First-principles data

At the HISS level, Ga3Al2AsSb4 in R3m shows a mean atomic volume of 27.4 Å³ per atom.

At the PBEsol level, Hg2PdCu3 in P-3m1 shows a mean atomic volume of 14.7 Å³ per atom.

According to LDA, Al2NP in P-4m2 (-0.8% axial strain in the [100] direction) has a mean atomic volume of 14.5 Å³ per atom.

At the MACE-MPA-0 (machine-learned potential) level, LiCuHgSnS4 in I-4 shows a mean atomic volume of 22.7 Å³ per atom.

At the PET-MAD-S 1.6 (machine-learned potential) level, InGa2AsSb2 in I-4m2 shows a mean atomic volume of 28.7 Å³ per atom.

At the LDA level, AuAlI4 in I-4 shows a mean atomic volume of 35.2 Å³ per atom.

At the HSE06 level, Y3GaO6 in Cmc21 (pressure: 12 GPa) shows a mean atomic volume of 12.3 Å³ per atom.

At the LDA level, In2Al2N3As in Cm shows a mean atomic volume of 15.3 Å³ per atom.

At the LDA level, Cu3Au-type VIr3 shows a mean atomic volume of 13.5 Å³ per atom. Experiment gives it a volume of 13.85 Å³/atom (diffraction).

According to HSE06, BaSrMg in F-43m has a mean atomic volume of 54.1 Å³ per atom.

At the PBEsol level, MnCu4In in F-43m (+3% uniaxial strain along [110]) shows a mean atomic volume of 13.6 Å³ per atom.

According to r2SCAN, YScN2 in Pmmn (biaxially strained by +0.75% in the (001) plane) has a mean atomic volume of 13.2 Å³ per atom.

According to r2SCAN, SrAu2O4 in I41/a has a mean atomic volume of 14.0 Å³ per atom. Measurements on SrAu2O4 (I41/a) find a volume of 13.88 Å³/atom (diffraction).

At the PBEsol level, Zr3CoNi2Al3 in P-62m shows a mean atomic volume of 15.5 Å³ per atom.

At the LDA level, IrAl in Pm shows a mean atomic volume of 14.0 Å³ per atom.

At the PBEsol level, HfTiCN in Pmn21 shows a mean atomic volume of 11.3 Å³ per atom.

According to MS-B86bl, Co3Si in P63/mmc (-2.4% uniaxial strain along [0001]) has a mean atomic volume of 10.0 Å³ per atom.

At the PET-OMat-S (machine-learned potential) level, β-tin (-2.4% axial strain in the [100] direction) shows a mean atomic volume of 28.3 Å³ per atom. In experiments on unstrained Sn (I41/amd), the volume is 27.05 Å³/atom (diffraction).

According to r2SCAN+D3(BJ)-ATM, Sc6O in P-31m (-3% uniaxial strain along [0001]) has a mean atomic volume of 20.3 Å³ per atom.

According to LDA, ordered Mg0.5CdZn0.5SO in Pm has a mean atomic volume of 17.4 Å³ per atom.

According to PBEsol, Pb4Bi in P-3m1 has a mean atomic volume of 30.2 Å³ per atom.

At the HSE06 level, KRbAuBr3Cl in Pm shows a mean atomic volume of 36.0 Å³ per atom.

At the PET-OMat-S (machine-learned potential) level, barium peroxide in Immm shows a mean atomic volume of 19.0 Å³ per atom. When BaO2 (I4/mmm) is measured, the volume is 16.33 Å³/atom (diffraction).

At the HSE06 level, Fr2RbBiH6 in Fm-3m shows a mean atomic volume of 24.9 Å³ per atom.